DFT results

DFT-LDA predicts that orthorhombic Cd3S2Se (Immm) has an average volume per atom of 20 Å³/atom.
GGA-PBEsol predicts that cubic ZrCoBi (F-43m) (+2% axial strain in the [110] direction) has an average volume per atom of 19 Å³/atom.
r²SCAN gives ottemannite (tin sesquisulfide) (+1% axial strain in the [010] direction) an average volume per atom of 25 Å³/atom. In the lab, unstrained Sn2S3 (Pnma) shows a volume of 23.34 Å³/atom (diffraction).
HSE gives ScZr3O (Pm-3m) an average volume per atom of 19 Å³/atom.
r2SCAN+D3(BJ) predicts that monoclinic I2Br (C2) (+1% axial strain in the [010] direction) has an average volume per atom of 41 Å³/atom.
r²SCAN gives tetragonal LuInV2O8 (I-4) an average volume per atom of 11 Å³/atom.
vdW-DF2 gives trigonal magnesium orthosilicate (Mg2SiO4) (P-3m1) an average volume per atom of 11 Å³/atom. When Mg2SiO4 (Pnma) is measured, the volume is 10.34 Å³/atom (diffraction).
r²SCAN gives SrCu2GeP (I4mm) an average volume per atom of 17 Å³/atom.
GGA-PBEsol predicts that monoclinic Ba3Sr3P3ICl2 (Cm) has an average volume per atom of 33 Å³/atom.
r²SCAN gives tetragonal ordered Sn0.5Ge0.4Si0.1 (I-4) an average volume per atom of 28 Å³/atom.
r²SCAN predicts that orthorhombic Sr2CdAsSb (Cmc21) ((010) in-plane biaxial strain of +1.5%) has an average volume per atom of 32 Å³/atom.
MACE-MPA-0+D3(BJ) (machine-learned potential) predicts that In2Al3Sb5 (I-4m2) (at 1 GPa) has an average volume per atom of 31 Å³/atom.
r²SCAN gives trigonal V2Fe (P-3m1) (at p = 7.5 GPa) an average volume per atom of 12 Å³/atom.
optB88-vdW gives tetragonal HfZrSn (I4mm) an average volume per atom of 23 Å³/atom.
r²SCAN gives trigonal KNaPH (P3m1) an average volume per atom of 23 Å³/atom.
HSE predicts that cubic TiNbVW (F-43m) ((001) in-plane biaxial strain of -0.75%) has an average volume per atom of 16 Å³/atom.